Simulation summary

DFT-PBEsol predicts that Ba$_2$Mg$_2$SeS$_3$ in Pmm2 (under uniaxial strain of +2% in the [001] direction, other dimensions fixed) has a low-frequency dielectric constant of 15. DFT-r2SCAN predicts that Zn2Ge2P3Sb in C2 (on the lattice of Zn2Ge2P3As) (remark: doubtful) has a low-frequency dielectric constant of 13. DFT-PBEsol predicts that AcAgOSe in P4/nmm ((110)-plane biaxial strain: +0.5%) (remark: doubtful) has a low-frequency dielectric constant of 20. DFT-PBEsol gives the bismuth oxide Bi$_4$O$_7$ in P$\bar{1}$ ((001)-plane biaxial strain: -2%) (remark: doubtful) a low-frequency dielectric constant of 37. GAM predicts that BaO2 in Cmcm (-2.4% uniaxial strain along [010]) has a low-frequency dielectric constant of 9. In experiments on unstrained BaO2 (I4/mmm), the static permittivity is 10.7 (298 K, at 2 MHz). DFT-PBEsol predicts that the sodium strontium indium fluoride NaSrInF$_6$ in P312 (under 2.5 GPa) has a low-frequency dielectric constant of 8. DFT-r2SCAN gives HfZrGe$_2$O$_8$ in Cm (under 5 GPa) a low-frequency dielectric constant of 12. DFT-PBEsol gives Ag$_2$Au$_2$SnPbO$_4$ in C2 ((001)-plane biaxial strain: -1%) (remark: doubtful) a low-frequency dielectric constant of 16. DFT-PBEsol predicts that Rb$_2$SrSnPbSe$_4$ in Cm (remark: doubtful) has a low-frequency dielectric constant of 14. DFT-PBEsol predicts that ordered GaSe$_{0.75}$S$_{1.25}$ in P1 ((001)-plane biaxial strain: -2.4%) (remark: doubtful) has a low-frequency dielectric constant of 13. DFT-PBEsol predicts that the sodium magnesium tin selenide Na$_2$MgSnSe$_4$ in I$\bar{4}$ (under 2 GPa) has a low-frequency dielectric constant of 11. DFT-PBEsol gives silver metaborate (AgBO$_2$) in Cc a low-frequency dielectric constant of 6. DFT-r2SCAN gives Ca$_2$AsN$_3$ in Cmc2$_1$ a low-frequency dielectric constant of 11. DFT-PBEsol predicts that Li$_2$YSbTe$_3$Se in Pm has a low-frequency dielectric constant of 32. DFT-r2SCAN predicts that Be2Sn2P3As in C2 (+2.4% biaxial strain in the (001) plane) (remark: doubtful) has a low-frequency dielectric constant of 12. DFT-PBEsol gives ZnCd$_2$C$_3$N$_6$ in C2/m ((010)-plane biaxial strain: -1%) a low-frequency dielectric constant of 13. DFT (LDA) predicts that rock salt barium oxide (under 4 GPa) has a low-frequency dielectric constant of 64. Measurements on BaO (Fm-3m) at ambient pressure find a static permittivity of 34 (dielectric measurement up to radio frequencies). DFT-r2SCAN gives Mg$_2$ZrSO$_3$ in Cm a low-frequency dielectric constant of 18. DFT-r2SCAN predicts that the sodium magnesium mercury fluoride Na$_2$MgHgF$_6$ in R3 (uniaxially strained by -1% along [1$\bar{1}$00]) has a low-frequency dielectric constant of 6. DFT-r2SCAN predicts that half-Heusler HfRhAs in F-43m (remark: doubtful) has a low-frequency dielectric constant of 21. DFT-r2SCAN gives the lanthanum hafnium niobium oxide LaHfNbO$_6$ in P$\bar{3}$1c a low-frequency dielectric constant of 29. DFT-PBEsol gives pyrite-type GeN$_2$ ((001)-plane biaxial strain: +0.5%) a low-frequency dielectric constant of 16. DFT-PBEsol gives CsSrH$_2$F in P4/mmm (under 1.5 GPa) a low-frequency dielectric constant of 18. DFT-r2SCAN predicts that t-lanthanum niobate (under uniaxial strain of +3% in the [001] direction, other dimensions fixed) has a low-frequency dielectric constant of 17. Measurements on unstrained LaNbO4 (phase not stated) find a static permittivity of 19.3 (ceramic, sintered at 1250 C).